Computed values

| crystal | symmetry | system | method | remark | ionization potential [eV] | experiment |
|---|---|---|---|---|---|---|
| hexagonal GaN | - | (10-10) surface, film 8.3 angstroms in thickness | PBEsol+D3 | - | 5.90 | GaN (P63mc): ionisation energy = 7.5 eV (p-type; sum of electron affinity and band gap) |
| InScO3 | R3c, no. 161 | (11-20) surface, film 5.5 angstroms in thickness | PBE | - | 6.48 | - |
| zinc-blende GaAs | - | (110) surface, film 4.0 angstroms in thickness | PBEsol | - | 5.26 | ionisation energy = 5.5 eV (zinc blende, single crystal, (110) face, cleaved in UHV) |
| InSbSe2Te | - | free-standing 2D crystal | HSEsol | doubtful | 6.07 | - |
| rutile SnO2 | - | (001) surface, film 6.5 angstroms in thickness | PBE | - | 6.92 | SnO2 (rutile, P42/mnm): ionisation energy = 8.5 eV |
| SnSi3 | P2/m, no. 10 | (100) surface, film thickness: 17.1 Å, termination: H | PBEsol | - | 4.33 | - |
| B3 BeS | - | (110) surface, film 15.5 angstroms in thickness | PBE | - | 6.47 | - |
| rhombohedral WS2 | - | free-standing 2D crystal, 2 ML | LDA | doubtful | 5.43 | WS2 (R3m): ionisation energy = 5.74 eV (film, 1 layer) |
| SnPt3S2Se6 | - | free-standing 2D crystal | r2SCAN | doubtful | 6.05 | - |
| CdZnTe2 | P3m1, no. 156 | (11-20) surface, film 9.0 angstroms in thickness | PBE | - | 5.40 | - |
| BiSbSTe2 | - | free-standing 2D crystal | PBE | doubtful | 4.87 | - |
| Sc2O3 | P-3m1, no. 164 | (0001) surface, film 22.2 angstroms in thickness | PBEsol | - | 6.87 | - |
| ferroelectric LiTaO3 | R3c, no. 161 | (11-20) surface, film 7.7 angstroms in thickness | PBEsol | - | 7.04 | - |
| GaAl4As3Sb2 | R3m, no. 160 | (11-20) surface, film 4.2 angstroms in thickness | LDA | - | 5.47 | - |
| SnBiSbTe4 | R3m, no. 160 | free-standing 2D crystal, 1 ML | optB88-vdW | doubtful | 5.06 | - |
| Ga8Se5Te2S | - | free-standing 2D crystal | HSE06@PBE | - | 6.07 | - |
| orthorhombic LaScO3 | Pnma | (100) surface, 8.6 Å film | PBE | - | 5.53 | - |
| ScAlN2 | R3m, no. 160 | (11-20) surface, film 9.8 angstroms in thickness | rSCAN | - | 4.40 | - |
| HgP4 | P21/c, no. 14 | (010) surface, film 10.4 angstroms in thickness | LDA | - | 5.12 | - |
| TiWO5 | Pmn21, no. 31 | (100) surface, film 7.6 angstroms in thickness | LDA | - | 7.13 | - |
| Pb5S4Se | R-3m | (11-20) surface, 8.4 Å film | MS2 | - | 4.71 | - |
| ZrTiO4 | C2/m, no. 12 | (100) surface, film 10.1 angstroms in thickness | PBEsol | - | 6.03 | - |
| Ga3P2As | Imm2, no. 44 | (010) surface, film 5.9 angstroms in thickness | PBE | - | 5.13 | - |
| wurtzite InN | - | (11-20) surface, film 3.5 angstroms in thickness | PBEsol | - | 5.54 | - |